Calculated properties

Within DFT-PBEsol, Sc2Ga3AlN6 (Cmmm) (remark: doubtful) is found to have a mean electronic dielectric constant ε_∞ of 9.073 and a static refractive index n(0) averaged over directions of 3.012.
UAuCu4 (F-43m) was studied in mTASK (remark: not the ground state), where its density of states N(E) averaged over approximately E_F ± 0.4 eV equals 0.914 states/eV per atom, its spin polarization near the Fermi level equals 54.44 % and its highest spin moment of any atom equals 2.262 Bohr magnetons.
Within r2SCAN+rVV10, a sheet of SiBiTe3 (P-31m) (2 layers) is found to have an effective mass of electrons of 0.13 m₀.
Within DFT-PBEsol, C substituting for N (site 3 of 5) in Ga5AlN5As (Cm) (1 in 15) (remark: doubtful) is found to have an energy of substitution of 1.59 eV.
Within r2SCAN-L, ZrPtSe2Te2 (P-3m1) is found to have a density of states N(E) averaged over approximately E_F ± 0.4 eV of 0.312 states/eV per atom.
Within SevenNet-0 (machine-learned potential), SnCdPb2Te4 (P2/m) is found to have an incompressibility of 38 GPa.
A (100)-oriented surface of Cd2Cu2Ba2S5 (C2/m) (slab thickness = 19.9 Å) was studied in DFT-HSE06, where its VBM depth below vacuum equals 4.39 eV.
A neutral Vac_{Si} center (next to 3 Zn) in ZnAuLa2Si2 (P-6m2) (24-atom supercell) was studied in DFT-HSE06, where its density of states N(E) averaged over approximately E_F ± 0.4 eV equals 0.608 states/eV per atom.
Within DD-RSH-CAM, SiN2 (Pa-3) is found to have a computed largest energy gap near the Fermi level of 7.530 eV and a computed energy gap between occupied and unoccupied states of 7.530 eV.
Within BEEF-vdW, a (110)-oriented surface of Y8Ca (I4/mmm) (slab thickness = 15.0 Å) is found to have a density of states N(E) averaged over approximately E_F ± 0.2 eV of 2.209 states/eV per atom.
YTlP2Se6 (P21) was studied in DFT-r2SCAN, where its unit-cell edge length a equals 6.815 angstrom, its unit cell dimension b equals 7.611 angstrom, its length of lattice vector c equals 10.38 angstrom and its lattice angle β of the conventional cell equals 91.37 deg. In the lab, YTlP2Se6 (P21) shows a = 6.767, b = 7.544, c = 10.218 Å (single crystal, single-crystal X-ray diffraction, on the paper's own axes).
A Cl_{S} center (next to 2 Ba, 3 K and 1 Th) in ThBaK2S4 (P2/m) (sublattice concentration 1/16) was studied in DFT-r2SCAN, where its unit-cell edge length a equals 7.703 angstrom, its unit cell dimension b equals 4.311 angstrom, its length of lattice vector c equals 7.747 angstrom, its ⟨d_NN⟩ (dopant site, 6-fold coordination) equals 3.223 angstrom and its change in average atomic volume equals -0.489 %.
Within DFT-HSE06, a neutral Vac_{O} center (site 1 of 3) in Ti2La2O7 (C2/m) (pure-element reservoirs, 33-atom supercell) is found to have an E_f of 6.01 eV.
Within r2SCAN+D3(BJ)-ATM, SnIn2TeO8 (Cmmm) is found to have a directionally averaged hole effective mass (harmonic mean) of 1.555 m₀.
A neutral Vac_{Ti} center in Zn3Pd2Ti (P4mm) (24-atom supercell) was studied in DFT-r2SCAN, where its mean radial shift ⟨Δr⟩ of the defect's first neighbours (negative if inward) equals -0.081 angstrom and its largest host-atom relaxation distance equals 0.278 angstrom.
A (11-20)-oriented surface of AlB2-type Ga2Ba (slab thickness = 17.5 Å) was studied in DFT-HSE06, where its work function φ equals 3.13 eV.
Zr2GaN (R3m) was studied in SevenNet-l3i5 (machine-learned potential) (remark: without LO-TO splitting), where its maximum zone-center phonon frequency (no LO-TO splitting) equals 440 cm⁻¹.
A neutral B interstitial in Pd2Au (I4/mmm) (27-atom cell) was studied in DFT-PBEsol, where its density of states N(E) averaged over approximately E_F ± 0.4 eV equals 0.995 states/eV per atom.
A Hf_{Ti} center (site 1 of 3) in Ni3Ti4 (R-3) (sublattice concentration 1/16) was studied in PET-OMat-S (machine-learned potential), where its energy of substitution equals 0.61 eV.
A neutral Vac_{Ir} center in Pt4IrSc5 (P4/mmm) (pure-element reservoirs, 40-atom supercell) was studied in DFT-PBEsol, where its E_f equals 1.87 eV.
A nanosheet of PdTaTe2 (P21/c) (2L) was studied in r2SCAN+D3(BJ), where its work function φ equals 4.47 eV.
Po6Bi2As4Se3 (C2/m) was studied in HSE06+D3(BJ), where its computed E_gap equals 0.39 eV.
Sc6Se5 (C2/m) was studied in DFT-r2SCAN, where its unit-cell edge length a equals 6.597 angstrom, its unit cell dimension b equals 11.43 angstrom, its length of lattice vector c equals 6.612 angstrom, its ρ equals 4.700 g cm⁻³, its mean nearest-neighbor separation equals 2.693 angstrom and its lattice angle β of the conventional cell equals 109.7 deg.
Within DFT (LDA), the (001) surface of BaSnS3 (Pnma) (14.5 Å film) is found to have a conduction band minimum below the vacuum level of 3.70 eV.